DFT results

orthorhombic ZnSiN2 by hybrid DFT (HSE06) => calculated band gap 4.86 eV
Lu2PbTe in R-3m, no spin by DFT (r2SCAN) => shear modulus 36 GPa, Young's modulus 90 GPa
PrOI in P4/nmm by rev-vdW-DF2 => volume 25.8 Å³ per atom [observed: volume 25.49 Å³/atom (diffraction)]
K3Ni8As6 in C2/m by the learned potential PET-OMATPES, at its own relaxed structure and not DFT's => volume, as a learned potential alone relaxes it 18.49 Å³ per atom, formation energy, as a learned potential alone relaxes it -0.394 eV per atom, energy above rivals, as a learned potential alone relaxes it 23 meV per atom
FeRu(PO4)2 in C2/m by r²SCAN+U => net moment 0.00 μB per atom
Fe2Mn2SiP in P-6 by DFT (r2SCAN) => net moment 1.53 μB per atom
Os2MnO6 in C2/m by r²SCAN+U => density 8.92 g/cm³
Fe(SO4)F in C2/c, element: Fe by PBEsol+U+V (U and V by linear response) => largest moment of an atom by PBEsol+U+V 3.96 μB